Within PBEsol, OsSi (Pm-3m) (remark: without LO-TO splitting) is found to have an ω_max(Γ) of 243 1/cm.
KYS2 (R-3m) was studied in PBEsol (remark: without LO-TO splitting), where its ω_max(Γ) equals 270 1/cm.
Within PBEsol, Nb2VCN2 (I4mm) (remark: without LO-TO splitting) is found to have an ω_max(Γ) of 649 1/cm.
WMoIrCu (Pmm2) was studied in PET-OMat-S (machine-learned potential) (remark: without LO-TO splitting), where its ω_max(Γ) equals 235 1/cm.
AuPd2Sn (P-6m2) was studied in MACE-MPA-0 (machine-learned potential) (remark: without LO-TO splitting), where its ω_max(Γ) equals 179 1/cm.
Within PET-OMAD-S (machine-learned potential), GaBPSb (P3m1) (remark: without LO-TO splitting) is found to have an ω_max(Γ) of 662 1/cm.
wurtzite BP (P63mc) (at 1.5 GPa) was studied in PET-OMat-S+D3(BJ) (machine-learned potential) (remark: without LO-TO splitting), where its ω_max(Γ) equals 827 1/cm. In the lab, BP (zinc blende, F-43m) at ambient pressure shows a highest zone-centre phonon of 794 cm⁻¹ (300 K, Raman scattering).
Within PET-OMAD-S (machine-learned potential), Heusler ScPd2In (Fm-3m) (remark: without LO-TO splitting) is found to have an ω_max(Γ) of 213 1/cm.
ZrTaNb2N4 (P4mm) was studied in PBEsol (remark: without LO-TO splitting), where its ω_max(Γ) equals 590 1/cm.
A15 V3Ir (Pm-3n) was studied in CHGNet 0.3.0 (machine-learned potential) (remark: without LO-TO splitting), where its ω_max(Γ) equals 161 1/cm.
rutile GeO2 ((001) plane strained biaxially by -1.2%) was studied in PBEsol (remark: without LO-TO splitting), where its ω_max(Γ) equals 840 1/cm. Experimentally, unstrained GeO2 (rutile, P42/mnm) has a highest zone-centre phonon of 870 cm⁻¹ (single crystal, nonpolarized backscattering Raman).
Within PBEsol, 2H-GaP (remark: without LO-TO splitting) is found to have an ω_max(Γ) of 366 1/cm. When GaP (zinc blende, F-43m) is measured, the highest zone-centre phonon is 367.3 cm⁻¹ (300 K, Raman scattering).
RuWMo2 (Fm-3m) was studied in PBE (remark: without LO-TO splitting), where its ω_max(Γ) equals 171 1/cm.
Within AM05, hexagonal close-packed Sr (remark: without LO-TO splitting) is found to have an ω_max(Γ) of 111 1/cm.
Within PBEsol, TaTiMo2 (Cmm2) (remark: without LO-TO splitting) is found to have an ω_max(Γ) of 234 1/cm.
Within PET-OMat-S (machine-learned potential), omega-phase Ti (under 4 GPa) (remark: without LO-TO splitting) is found to have an ω_max(Γ) of 222 1/cm.
Within PBEsol, WC-type HfS (remark: without LO-TO splitting) is found to have an ω_max(Γ) of 324 1/cm.
CuRh (P-3m1) was studied in PBEsol (remark: without LO-TO splitting), where its ω_max(Γ) equals 260 1/cm.
NbIr3 (Pm-3m) was studied in r2SCAN (remark: without LO-TO splitting), where its ω_max(Γ) equals 169 1/cm.
Within LDA, Hf2TaC3 (P-3m1) (remark: without LO-TO splitting) is found to have an ω_max(Γ) of 674 1/cm.
Within PBEsol, L10 NiCu (P4/mmm) (remark: without LO-TO splitting) is found to have an ω_max(Γ) of 289 1/cm.
Within PBEsol, Zr2VCN2 (I4mm) (remark: doubtful; without LO-TO splitting) is found to have an ω_max(Γ) of 659 1/cm.
Ruddlesden-Popper Ba2SnO4 was studied in PET-OMAD-S (machine-learned potential) (remark: without LO-TO splitting), where its ω_max(Γ) equals 592 1/cm.
Within LDA, zinc-blende AlP (F-43m) ((110) plane strained biaxially by +0.8%) (remark: without LO-TO splitting) is found to have an ω_max(Γ) of 440 1/cm. When unstrained AlP (zincblende, F-43m) is measured, the zone-centre TO phonon is 439.4 cm⁻¹ (single crystal).